Simulation summary

[hybrid DFT (HSE06)] rhombohedral Cd2Pb2S5Sn (R-3m), F on the S site (FS) (next to 3 Cd and 3 Pb), 1 out of 20: calculated gap between filled and empty levels = 0.000 eV
[optB88-vdW] orthorhombic Ba2F5 (Ibam): density of states within about 0.4 eV of the Fermi level = 1.117 states/eV per atom
[DFT (LDA)] ordered MoSSe0.5Te0.5, As on the S site (AsS) (site 2 of 2) in a sheet, 12.5% As-doped: net spin moment of the cell = 0.973 μB, largest spin moment on one atom = 0.301 μB
[DFT (r2SCAN)] triclinic iridium ditelluride(001) (P-1), film thickness 8.5 Å: surface energy = 0.63 J/m²
[hybrid DFT (HSE06)] Sc5AlN6 (Cmmm), neutral Li interstitial, 24-atom cell: calculated widest gap near the Fermi level = 1.161 eV, calculated gap between filled and empty levels = 0.000 eV
[DFT-PBEsol] NiTiO3 (R3c), As substituting for O, 1 in 24 (remark: not the ground state): substitution energy = 5.91 eV
[hybrid DFT (HSE06)] Ta2N (P-31m), (10-11) surface, 10.0 Å film (remark: doubtful: it includes the strain energy of another functional's geometry): surface energy = 3.13 J/m²
[mBEEF] NiV2O6 (C2/c), (001) surface, 5.3 Å film: ionization potential = 8.62 eV
[r2SCAN+D3(BJ)] triclinic ordered Sn0.25Si0.75AsS (P1) (remark: doubtful: the cell and its end members may not have kept one structure): energy of mixing from SiAsS and SnAsS in the P-1 structure = 11.62 meV/atom
[DFT (r2SCAN)] NiAu2 (C2/m), (001) surface, 6.7 Å film: density of states within about 0.2 eV of the Fermi level = 0.585 states/eV per atom, spin polarisation near the Fermi level = -44.22 %, largest spin moment on one atom = 0.653 μB
[hybrid DFT (HSE06)] ScInGaN3 (C2/m), Cd substituting for Ga (site 1 of 2), 1 in 4 (remark: doubtful: it includes the strain energy of another functional's geometry): substitution energy = 3.34 eV
[DFT (r2SCAN)] trigonal Al2Ge2Yb(0001) (P-3m1), film thickness 20.2 Å: work function = 4.10 eV
[r2SCAN+D3(BJ)] CeH2P2O6 (P-3m1): lattice constant a = 5.745 Å, density = 3.314 g/cm³, mean distance to the nearest neighbour = 1.544 Å [measured: a = 5.686, c = 5.61 Å (293 K, diffraction)]
[vdW-DF3-opt1] monoclinic Al2GaLi3S6 (Cm) (remark: doubtful): mean electron effective mass = 0.42 electron masses
[PET-OMat-S (machine-learned potential)] monoclinic Fe4MnNi2Pt(010) (Cm), film thickness 5.4 Å: surface energy = 2.10 J/m²
[HSE06+D3(BJ)] NbMo3S8 (Cm), sheet, 1 layer: density of states within about 0.2 eV of the Fermi level = 0.172 states/eV per atom
[WC] monoclinic ordered Zr0.5Ti0.5FeH (C2/m): density of states within about 0.4 eV of the Fermi level = 0.667 states/eV per atom
[hybrid DFT (HSE06)] PtPdNi2 (R-3m), (11-20) surface, 6.7 Å film: density of states within about 0.2 eV of the Fermi level = 0.260 states/eV per atom, spin polarisation near the Fermi level = 20.38 %, largest spin moment on one atom = 1.286 μB
[DFT (r2SCAN)] trigonal Co8FeNi3(10-10) (P-31m), film thickness 11.1 Å: surface energy = 2.60 J/m²
[DD-r2SCANH+SOC] cubic silver niobium oxide (Pm-3m): calculated band gap = 2.94 eV [measured: AgNbO3 (Pbcm): optical gap 2.8 eV (roughly, at an unstated temperature, by optical absorption, on a polycrystal)]
[DFT (r2SCAN)] alpha′-Ag3In (Pm-3m), Li substituting for In, 1 in 8: lattice constant a = 4.171 Å, mean distance from the doped site to its 12 nearest neighbours = 2.914 Å, change in volume per atom = -1.030 %
[DFT (LDA)] hexagonal AlAuTi(11-20) (P63/mmc), film thickness 4.4 Å: density of states within about 0.2 eV of the Fermi level = 1.249 states/eV per atom
[PET-OMat-S (machine-learned potential)] PbSnSSe (Cm): lowest optical phonon at the zone centre (negative if imaginary) = 32.66 cm⁻¹
[DD-r2SCANH] tetragonal CdCu2S4Si (I-42m): calculated widest gap near the Fermi level = 2.478 eV, calculated gap between filled and empty levels = 2.478 eV [measured: CdCu2S4Si (wurtz-stannite, Pmn21): band gap 2.45 eV (300 K, indirect)]
[MS0] BiSiTe3, two-dimensional (2D) nanosheet: ionization potential = 5.48 eV
[DFT-PBEsol] rhombohedral AgAu3Zn4 (R-3m): lowest optical phonon at the zone centre (negative if imaginary) = 44.26 cm⁻¹
[r2SCAN+D3(BJ)] orthorhombic AuCs2O4Pd(010) (Amm2), film thickness 7.8 Å: surface energy = 0.27 J/m²
[DFT-PBEsol] hexagonal Ge4Rh6Zr (P-6m2), neutral antisite Rh on the Ge sublattice (RhGe) (9-fold site), supercell of 33 atoms: density of states within about 0.4 eV of the Fermi level = 0.667 states/eV per atom
[r2SCAN+SOC] BaAuIn2Ge (I4mm), neutral In-on-Au antisite, 25-atom cell: density of states within about 0.4 eV of the Fermi level = 0.293 states/eV per atom
[DFT-PBEsol] rhombohedral NiPt3(11-20) (R-3m), film thickness 6.8 Å: calculated band gap = 0.00 eV
[DFT (r2SCAN)] cubic CdCu4Ta (F-43m): density of states within about 0.4 eV of the Fermi level = 0.668 states/eV per atom
[hybrid DFT (HSE06)] YAgSTe (C2/m): lattice constant a = 7.833 Å, lattice constant b = 4.524 Å, lattice constant c = 11.90 Å, density = 5.754 g/cm³, mean distance to the nearest neighbour = 2.786 Å, mean distance from S to its 7 nearest neighbours = 2.980 Å